Calculated properties

## zinc copper oxide (ZnCuO2) [P4mm, tetragonal]
rev-vdW-DF2 results
DOS within ~0.2 eV of EF: 0.232 states/eV per atom
mean Fermi speed: 5.210 10⁵ m/s

## yttrium scandium indium nitride (YSc2In2N5) [R3m, rhombohedral], uniaxial [11-20] strain of +0.75%
PBEsol results
volume: 12 Å^3/atom

## Ag2Se [Cmcm], started as Cmcm
r²SCAN results
modulus of rigidity (Hill average): 9.05 GPa
Young's modulus E in the Hill approximation: 24.67 GPa
VRH Poisson's ratio: 0.363
longitudinal acoustic velocity (polycrystalline average): 2.431 km s⁻¹
transverse sound velocity vt of the polycrystalline aggregate: 1.127 km s⁻¹
Debye characteristic temperature from elastic data: 133.1 K
lab value: Ag2Se (P212121): Debye temperature = 141 K (298 K)

## cesium nickel chloride (CsNiCl3) [P6_3/mmc, hexagonal], uniaxial [0001] strain of +1.2%
vdW-DF-cx results
theoretical bandgap: 1.0 eV
lab value: unstrained CsNiCl3 (P63/mmc): optical gap = 3.51 eV (powder, diffuse reflectance)

## copper gallium sulfide (CuGaS2) [P4/mmm, tetragonal], uniaxial [001] strain of +1%
PBEsol results
mean strain normal to the load axis: -0.242 %

## ordered Sn0.5Si0.5O2 [F-43m, cubic], at p = 2 GPa
PBEsol results
remark: doubtful
hole effective mass mh* harmonically averaged over directions: 2.527 m₀

## intermetallic Mo6CoAg [Pm-3, cubic], (001) biaxial strain, ε = +0.8%
SevenNet-l3i5 (machine-learned potential) results
energy difference ΔE with respect to the unstrained lattice: 2.572 meV atom⁻¹
direction-averaged in-plane stress σip (positive for tension): 3.285 GPa

## intermetallic AgPd3Zn4 [R-3m, rhombohedral], at p = 2 GPa
PBEsol results
DOS within ~0.2 eV of EF: 0.369 states/eV per atom